Computed values

Zr3Si3N8 (space group R3) was studied in DFT-PBE, where its density equals 4.634 g/cm³, its mean distance to the nearest neighbour equals 1.814 Å, its lattice constant a equals 9.299 Å, its lattice constant c equals 6.747 Å and its mean distance from the Zr site to its 4 nearest neighbours equals 2.109 Å.
Experimentally, Rb2AgI3 (K2AgI3 type, Pnma) has a density of 4.23 g/cm³ (single crystal, measured density). Within DFT-r2SCAN, Rb$_{2}$AgI$_{3}$ (space group P-3m1) is found to have a density of 4.394 g/cm³, a mean distance to the nearest neighbour of 3.402 Å, a lattice constant a of 4.813 Å, a lattice constant c of 12.42 Å and a mean distance from the Rb site to its 6 nearest neighbours of 3.629 Å.
In experiments on MnCr2O4 (Fd-3m), the density is 4.97 g/cm³ (cubic, 293 K) and a = 8.437 Å (diffraction). manganochromite (manganese chromite) was studied in DFT-PBEsol (remark: not the ground state), where its density equals 4.997 g/cm³, its mean distance to the nearest neighbour equals 1.997 Å, its lattice constant a equals 8.399 Å and its mean distance from the Mn site to its 4 nearest neighbours equals 2.011 Å.
Experimentally, YF3 (Pnma) has a density of 5.069 g/cm³. Within PBE+D3(BJ), yttrium fluoride (YF$_{3}$) (space group Immm) is found to have a density of 4.078 g/cm³, a mean distance to the nearest neighbour of 2.247 Å, a lattice constant a of 3.915 Å, a lattice constant b of 5.462 Å, a lattice constant c of 11.11 Å and a mean distance from the F site to its 2 nearest neighbours of 2.275 Å.
As measured, LiNbO3 (R3c) has a density of 4.64 g/cm³ (298 K) and a = 5.147, c = 13.856 Å (trigonal, distorted ilmenite type, single crystal). ferroelectric lithium niobate was studied in DFT-PBEsol, where its density equals 4.667 g/cm³, its mean distance to the nearest neighbour equals 1.916 Å, its lattice constant a equals 5.134 Å, its lattice constant c equals 13.82 Å and its mean distance from the Li site to its 6 nearest neighbours equals 2.145 Å.
CuBiO2 (space group R-3m) was studied in DFT-PBE, where its density equals 9.287 g/cm³, its mean distance to the nearest neighbour equals 2.379 Å, its lattice constant a equals 3.570 Å, its lattice constant c equals 14.80 Å and its mean distance from the Cu site to its 6 nearest neighbours equals 2.354 Å.
Within rVV10, WHfSTe$_{3}$ (space group P3m1) is found to have a density of 8.199 g/cm³, a mean distance to the nearest neighbour of 2.747 Å, a lattice constant a of 3.619 Å, a lattice constant c of 13.88 Å and a mean distance from the Hf site to its 6 nearest neighbours of 2.881 Å.
Within PBE+D3(BJ), TiPtS$_{4}$ (space group P-3m1) is found to have a density of 5.647 g/cm³, a mean distance to the nearest neighbour of 2.406 Å, a lattice constant a of 3.477 Å, a lattice constant c of 10.43 Å and a mean distance from the Ti site to its 6 nearest neighbours of 2.438 Å.
TaSi5C6 (space group P3m1) was studied in DFT-PBEsol, where its density equals 4.934 g/cm³, its mean distance to the nearest neighbour equals 1.911 Å, its lattice constant a equals 3.130 Å, its lattice constant c equals 15.61 Å and its mean distance from the Ta site to its 4 nearest neighbours equals 2.058 Å.
Within rev-vdW-DF2, PbSi$_{3}$C$_{2}$Ge$_{2}$ (space group P3m1) is found to have a density of 5.759 g/cm³, a mean distance to the nearest neighbour of 2.164 Å, a lattice constant a of 3.192 Å, a lattice constant c of 15.06 Å and a mean distance from the Pb site to its first shell of neighbours of 2.452 Å.
LiPb$_{2}$LaTi$_{4}$O$_{12}$ (space group I4/mmm) was studied in DFT (LDA), where its density equals 6.826 g/cm³, its mean distance to the nearest neighbour equals 2.078 Å, its lattice constant a equals 5.453 Å, its lattice constant c equals 15.44 Å and its mean distance from the Pb site to its 12 nearest neighbours equals 2.759 Å.
Within DFT-PBEsol, AlInO$_{3}$ (space group R32) is found to have a density of 5.951 g/cm³, a mean distance to the nearest neighbour of 1.973 Å, a lattice constant a of 5.192 Å, a lattice constant c of 13.61 Å and a mean distance from the Al site to its 6 nearest neighbours of 1.954 Å.
As measured, Bi2Te (P-3m1) has a = 4.465 Å (powder XRD). Bi$_{2}$Te (space group P-3m1) was studied in DFT (LDA), where its density equals 9.097 g/cm³, its mean distance to the nearest neighbour equals 3.075 Å, its lattice constant a equals 4.438 Å, its lattice constant c equals 17.52 Å and its mean distance from the Bi site to its first shell of neighbours equals 3.094 Å.
Mg$_{3}$SeTe$_{2}$ (space group P3m1) was studied in DFT-PBEsol, where its density equals 3.652 g/cm³, its mean distance to the nearest neighbour equals 2.683 Å, its lattice constant a equals 4.450 Å, its lattice constant c equals 21.59 Å and its mean distance from the Mg site to its 4 nearest neighbours equals 2.720 Å.
Within rVV10, ordered PbTe$_{0.5}$Se$_{0.5}$ (space group Pmc2$_{1}$) is found to have a density of 7.681 g/cm³, a mean distance to the nearest neighbour of 3.078 Å, a lattice constant a of 4.539 Å, a lattice constant b of 4.548 Å, a lattice constant c of 13.01 Å and a mean distance from the Pb site to its 3 nearest neighbours of 3.147 Å.
Sc$_{2}$ZnAl (space group P4/mmm) was studied in DFT-PBEsol, where its density equals 4.107 g/cm³, its mean distance to the nearest neighbour equals 2.866 Å, its lattice constant a equals 3.298 Å, its lattice constant c equals 6.778 Å and its mean distance from the Sc site to its 12 nearest neighbours equals 3.019 Å.